First-principles data

In1 Ni4 Tm1 in F-43m by r²SCAN → volume 13.9 Å³ per atom [experiment: volume 14.25 Å³/atom (diffraction)]
scheelite CaWO4 by r²SCAN → volume 13.0 Å³ per atom [experiment: volume 13.02 Å³/atom (298 K, diffraction)]